Computed values

At the hybrid DFT (HSE06) level, Gd2Si2O7 (P-1) shows a calculated lowest direct bandgap of 6.50 eV.
According to hybrid DFT (HSE06), SrO2 (I4/mmm) has a calculated lowest direct bandgap of 4.67 eV.
Experiment gives Bi2O12S3 (phase not stated) a density of 5.08 g/cm³. At the hybrid DFT (HSE06) level, Bi2O12S3 (C2/c, monoclinic) shows a calculated lowest direct bandgap of 6.05 eV, a crystal density of 4.58 g/cc and an energy above the convex hull of competing phases of -43 meV per atom.
At the hybrid DFT (HSE06) level, the calcium nickel oxide Ca4NiO6 (R-3c, rhombohedral) shows a calculated lowest direct bandgap of 3.04 eV.
Experimentally, Ba2BiNbO6 (double perovskite, R-3) has a smallest direct gap of 3.24 eV (film, UV-vis transmission and reflection) and a band gap of 2.8 eV (film, 300 K, UV-vis-NIR absorption). According to hybrid DFT (HSE06), the barium bismuth niobium oxide Ba2BiNbO6 (R-3, rhombohedral) has a calculated lowest direct bandgap of 3.14 eV and a calculated fundamental gap including spin–orbit effects of 2.72 eV.
According to hybrid DFT (HSE06), YMoN3 (C2/c) has a calculated lowest direct bandgap of 3.20 eV, a calculated fundamental gap including spin–orbit effects of 3.01 eV, a crystal density of 5.02 g/cc and an energy above the convex hull of competing phases of 1 meV per atom.
According to hybrid DFT (HSE06), GePN3 (P21) has a calculated lowest direct bandgap of 5.52 eV.
At the hybrid DFT (HSE06) level, Ba2AgScO4 (P4/mmm) shows a calculated lowest direct bandgap of 3.35 eV, a crystal density of 5.71 g/cc and an energy above the convex hull of competing phases of -28 meV per atom.
According to hybrid DFT (HSE06), MgGa2SiN4 (Pmn21) has a calculated lowest direct bandgap of 4.53 eV and a calculated fundamental gap including spin–orbit effects of 4.45 eV.
According to hybrid DFT (HSE06), BaTe2 (I4/mcm) has a calculated lowest direct bandgap of 1.95 eV, a crystal density of 5.56 g/cc and an energy above the convex hull of competing phases of -19 meV per atom.
According to hybrid DFT (HSE06), Cd2O5Si (Imm2, orthorhombic) has a calculated lowest direct bandgap of 3.04 eV.
At the hybrid DFT (HSE06) level, the lead palladium fluoride PbPdF4 (I4/mcm, tetragonal) shows a calculated lowest direct bandgap of 3.34 eV.
At the hybrid DFT (HSE06) level, Ge3Mg2O8 (P63mc, hexagonal) shows a calculated lowest direct bandgap of 4.80 eV.
At the hybrid DFT (HSE06) level, Ba3Sr4O7 (Immm) shows a calculated lowest direct bandgap of 3.86 eV, a calculated fundamental gap including spin–orbit effects of 3.76 eV, a crystal density of 5.49 g/cc and an energy above the convex hull of competing phases of 34 meV per atom.
Experiment gives Cu2ZnSnSe4 (I-4) a band gap of 0.95 eV (tetragonal (kesterite or stannite), 300 K, spectroscopic ellipsometry) and a band gap of 1.0 eV (direct). According to hybrid DFT (HSE06), kesterite Cu2ZnSnSe4 (I-4) has a calculated lowest direct bandgap of 0.78 eV and a calculated fundamental gap including spin–orbit effects of 0.70 eV.
Experimentally, BaCu2SnS4 (P3121) has a band gap of 1.96 eV (powder). Experimentally, BaCu2SnS4 (trigonal, P31) has a density of 4.574 g/cm³ (single crystal, calculated from X-ray cell). According to r²SCAN0, the barium copper tin sulfide BaCu2SnS4 (P3121, trigonal) has a calculated lowest direct bandgap of 2.77 eV, a crystal density of 4.58 g/cc and an energy above the convex hull of competing phases of -42 meV per atom.
At the hybrid DFT (HSE06) level, KO6Se2Y (Pnma, orthorhombic) shows a calculated lowest direct bandgap of 5.71 eV and a calculated fundamental gap including spin–orbit effects of 5.71 eV.
According to hybrid DFT (HSE06), O4PdS (C2/c, monoclinic) has a calculated lowest direct bandgap of 3.19 eV.
When BaS (Fm-3m) is measured, the smallest direct gap is 3.94 eV (NaCl type, single crystal, 2 K, direct gap at X point). According to hybrid DFT (HSE06), rock-salt BaS (Fm-3m, cubic) has a calculated lowest direct bandgap of 3.25 eV.
According to hybrid DFT (HSE06), the zirconium tin oxide Zr3SnO8 (P1, triclinic) has a calculated lowest direct bandgap of 5.14 eV.
At the hybrid DFT (HSE06) level, CdInSbTe (Pmn21, orthorhombic) shows a calculated lowest direct bandgap of 0.86 eV.
At the hybrid DFT (HSE06) level, Bi3AsSe3 (R3m) shows a calculated lowest direct bandgap of 0.13 eV, a calculated fundamental gap including spin–orbit effects of 0.10 eV, a crystal density of 7.75 g/cc and an energy above the convex hull of competing phases of 26 meV per atom.
At the hybrid DFT (HSE06) level, BaGeO6Te (P312, trigonal) shows a calculated lowest direct bandgap of 5.19 eV and a calculated fundamental gap including spin–orbit effects of 5.02 eV.
At the hybrid DFT (HSE06) level, Ga2GeO5 (Pnnm, orthorhombic) shows a calculated lowest direct bandgap of 4.48 eV.
At the hybrid DFT (HSE06) level, Ag2CdGa2Hg3S8 (P1, triclinic) shows a calculated lowest direct bandgap of 1.48 eV, a crystal density of 5.78 g/cc and an energy above the convex hull of competing phases of 1 meV per atom.
At the hybrid DFT (HSE06) level, the silver cadmium gallium telluride AgCdGaTe3 (Cc, monoclinic) shows a calculated lowest direct bandgap of 1.03 eV.
In experiments on HgIn2S4 (Fd-3m), the smallest direct gap is 1.75 eV (optical reflection). According to hybrid DFT (HSE06), HgIn2S4 (Fd-3m) has a calculated lowest direct bandgap of 1.78 eV.
Experiment gives As2S3 (phase not stated) a smallest direct gap of 2.8 eV (single crystal, absorption). According to hybrid DFT (HSE06), anorpiment (As2S3) has a calculated lowest direct bandgap of 2.89 eV.
At the hybrid DFT (HSE06) level, Cs2Mg3Te4 (Ibam) shows a calculated lowest direct bandgap of 3.46 eV.
At the hybrid DFT (HSE06) level, the mercury beryllium telluride Hg2BeTe3 (Cc, monoclinic) shows a calculated lowest direct bandgap of 1.16 eV.
According to hybrid DFT (HSE06), GeO (P212121) has a calculated lowest direct bandgap of 1.67 eV and a calculated fundamental gap including spin–orbit effects of 1.63 eV.
At the hybrid DFT (HSE06) level, the silver copper aluminum telluride AgCuAl2Te4 (I-4, tetragonal) shows a calculated lowest direct bandgap of 2.08 eV and a calculated fundamental gap including spin–orbit effects of 1.86 eV.